Simulation summary

orthorhombic TiNbCo5Pt (space group Pmm2, no. 25) / PET-OMat-S (machine-learned potential) (remark: without LO-TO splitting) / top zone-centre optical mode 263 cm⁻¹
cubic RhPt3 (space group Pm-3m, no. 221), +2.4% biaxial (001) strain at constant perpendicular cell length / PET-OMat-S (machine-learned potential) (remark: without LO-TO splitting) / top zone-centre optical mode 173 cm⁻¹
CdMn3Se2Te2 (space group R3m) / MACE-MPA-0 (machine-learned potential) (remark: not the ground state; without LO-TO splitting) / top zone-centre optical mode 216 cm⁻¹
orthorhombic RuBi2 (space group Pnnm, no. 58) / DFT-PBEsol (remark: without LO-TO splitting) / top zone-centre optical mode 210 cm⁻¹
monoclinic Zn3Cd3Se5Te (space group C2/m, no. 12) / PET-MAD-S 1.6 (machine-learned potential) (remark: without LO-TO splitting) / top zone-centre optical mode 194 cm⁻¹
rock salt RbF (space group Fm-3m, no. 225), uniaxially strained by +2% along [001], zero transverse strain / DFT-PBEsol (remark: without LO-TO splitting) / top zone-centre optical mode 151 cm⁻¹; vs lab value: unstrained RbF (Fm-3m): highest zone-centre phonon 156 cm⁻¹ (far-infrared reflection)
triclinic C6H14N4O4Se2 (space group P-1, no. 2) / rVV10 (remark: without LO-TO splitting) / top zone-centre optical mode 3434 cm⁻¹
monoclinic C20H8Cl4N2 (space group P21/c, no. 14), 3 GPa / rVV10 (remark: without LO-TO splitting) / top zone-centre optical mode 3176 cm⁻¹
monoclinic Ti5WC2 (space group Pm, no. 6) / PET-OMat-S (machine-learned potential) (remark: without LO-TO splitting) / top zone-centre optical mode 721 cm⁻¹
B4AlP3As2 (space group Imm2) / DFT-PBEsol (remark: without LO-TO splitting) / top zone-centre optical mode 751 cm⁻¹
orthorhombic In4AlP4Sb (space group Imm2, no. 44) / SevenNet-l3i5 (machine-learned potential) (remark: without LO-TO splitting) / top zone-centre optical mode 382 cm⁻¹
Mg2CuAlTe4 (space group I-42m) / DFT-r2SCAN (remark: without LO-TO splitting) / top zone-centre optical mode 304 cm⁻¹